Calculated properties

| Formula | Symmetry | Case | measured | Functional | Result |
|---|---|---|---|---|---|
| InAl₂PAs₂ | No. 119 | - | - | DFT-PBEsol | energy of formation -0.4 eV/atom |
| vacancy-ordered double perovskite Cs₂SnCl₆ | - | - | optical gap 3.97 eV (cubic vacancy-ordered double perovskite, powder, UV-visible reflectance/absorption) | HSE06@PBE | calculated band gap 4.0 eV |
| AlB2-type TiB2 | P6/mmm | at 3 GPa | - | DFT-PBEsol | change in volume -1.109 % |
| Pt₂Cu₃ | No. 164 | - | - | PET-OMAD-S (machine-learned potential) | energy of formation 0.2 eV/atom |